formula  symmetry  method  ΔHf [eV atom⁻¹]  observed
PbSiF6  R-3m  DFT (PBE)  -2.9  -
tetragonal RbCrF₃ (rubidium chromium fluoride)  P4/mbm, no. 127  r²SCAN+U  -2.9  -
Y2MgN  P63/mmc  DFT (r2SCAN)  -0.9  -
LiI  Im-3  hybrid DFT (HSE06)  -1.2  LiI (Fm-3m): formation enthalpy = -64.8 kcal/mol (single crystal, 298 K)
ZrTa6B4C5  R-3m  DFT (r2SCAN)  -0.8  -
HPO3  Pbcm  r²SCAN+D4  -1.9  HPO3 (phase not stated): formation enthalpy = -948.5 kJ/mol, or -1.966 eV/atom (single crystal, 298 K)
KMo3Te3  P63/m  DFT (r2SCAN)  -0.6  -
cubic CsBaPaZrO₆  F4̄3m, no. 216  DFT (r2SCAN)  -3.4  -
orthorhombic LuB₃O₆  Ibam, no. 72  DFT (PBE)  -2.7  -
Mg2Zn3S5  C2  DFT (r2SCAN)  -1.2  -
KCuF5  P-1  DFT (r2SCAN)  -1.9  -
Lu2Pt6B  Fm-3m  DFT (r2SCAN)  -1.1  -
tetragonal Si(O₂)₂  I4₁/amd, no. 141  DFT (r2SCAN)  -1.1  -
tetragonal MoOF₃  I4mm, no. 107  r²SCAN+D4  -2.5  -
hexagonal LaPtP (lanthanum platinum phosphide)  P6₃/mmc, no. 194  DFT (r2SCAN)  -1.6  -
orthorhombic Ba₂Cu₂MgS₄ (barium copper magnesium sulfide)  Fddd, no. 70  r²SCAN+rVV10  -1.1  -
rhombohedral CsAtF₆  R3̄, no. 148  r²SCAN+rVV10  -2.3  -
orthorhombic RhPd₈Pb intermetallic  Amm2, no. 38  DFT (PBE)  -0.1  -
tetragonal K₃Ta₂W₂O₁₂ (potassium tantalum tungsten oxide)  P4/mmm, no. 123  DFT (r2SCAN)  -2.6  -
hexagonal NaRh₆Ge₄ (sodium rhodium germanide)  P6̄m2, no. 187  DFT (r2SCAN)  -0.5  -
tetragonal PrFeO₃ (praseodymium iron oxide)  I4/mmm, no. 139  DFT (r2SCAN)  -2.7  PrFeO3 (Pnma): formation enthalpy = -2.829 eV/atom (compiled experimental thermochemistry)
cubic CaNiH₃ (calcium nickel hydride)  Pm3̄m, no. 221  DFT (PBEsol)  -0.6  -
monoclinic TlCrCl₃ (thallium chromium chloride)  C2/c, no. 15  r²SCAN+U  -1.3  -
hexagonal Rb₃AuS (rubidium gold sulfide)  P6₃/mmc, no. 194  r²SCAN+rVV10  -0.8  -